First-principles data

K2CdZnP2 (space group P-6m2) / MS2 / volume per atom: 26.1 Å³ per atom
wurtzite GaP (space group P63mc), +0.8% uniaxial strain along [11-20] / MS1 (remark: doubtful: the cell isn't fully relaxed) / computed band gap Eg: 1.77 eV [measured: GaP (P63mc): band gap 2.19 eV (nanostructure, film, 10 K, photoluminescence excitation)]
Rb4H3I (space group Pm-3m) / LDA / hole conductivity effective mass (directional harmonic mean): 1.388 m_0 / Hill shear modulus: 7.78 GPa / Young's modulus E in the Hill approximation: 19.79 GPa / max. Γ phonon freq. (computed cell): 398.6 cm^-1 / Poisson's ratio from the Hill-averaged bulk and shear moduli: 0.271 / polycrystalline longitudinal sound velocity: 2.945 km s⁻¹
SnCu2Cl6 (space group #146) / HSE06+D3(BJ) (remark: without LO-TO splitting) / highest phonon wavenumber at q = 0 (without LO–TO splitting): 310 cm^-1
InCu2Au (space group #119) / LAK / computed band gap Eg: 0.00 eV
TiLiKRbOF5 (space group #44) / r2SCAN / volume per atom: 13.4 Å³ per atom
AlNiFeTi (space group #216), biaxial ε∥ = +3%, (001) plane / PBEsol / total magnetic moment per atom: 0.00 μB/atom
AlInSc2N4 (space group #160) / MACE-MPA-0 (machine-learned potential) / Hill shear modulus: 114.7 GPa / Young's modulus E in the Hill approximation: 288.0 GPa / elastic stiffness constant C11: 380.1 GPa / elastic stiffness constant C12: 133.2 GPa / elastic stiffness constant C13: 91.05 GPa / elastic stiffness constant C33: 376.7 GPa
Zn3Cd4S6Se (space group #160) / Stillinger-Weber (force field) / volume per atom: 22.9 Å³ per atom
Si6MoWCo4 (space group #139) / HSE06 / enthalpy of formation: -0.02 eV/atom
GaAlMg3Se6 (space group #160), uniaxial strain ∥ [1-100]: +1.5% / rVV10 / strain energy per atom: 0.752 meV atom⁻¹ / tension-positive uniaxial stress: 0.639 GPa
GaRh2CaSi (space group #107), under 15 GPa pressure / PBEsol+DMFT / long-time d-shell moment in the paramagnet (maximum over sites): 0.009 μ_B / maximum equal-time d-shell moment: 1.119 μ_B / quasiparticle mass renormalisation: 1.034